Compound; Space group; Case; measured; Method; Volume [Å³ per atom]
InAlB2N4; I-42m, #121; -; -; MACE-MPA-0 (machine-learned potential); 9.2
Pd3Sn; Fm-3m, #225; -; Pd3Sn (Pm-3m): volume 15.61 Å³/atom (diffraction); PBEsol; 15.8
In4B3P7; Imm2; at 3 GPa; -; PBEsol; 17.8
Li3AgI4; Fmm2; -; -; PBEsol; 32.1
Rh3Ni7; C2/m, #12; +1% biaxial strain in the (100) plane; -; MACE-MPA-0 (machine-learned potential); 12.2
CuGeSiP3; Cm, #8; -1.5% biaxial strain in the (100) plane; -; r²SCAN; 18.1
FeCo4Ga3; R-3m, #166; -1% biaxial strain in the (0001) plane; -; MACE-MPA-0 (machine-learned potential); 11.7
V4InAlC2; P-6m2, #187; at 9 GPa; -; PET-OMat-S (machine-learned potential); 12.1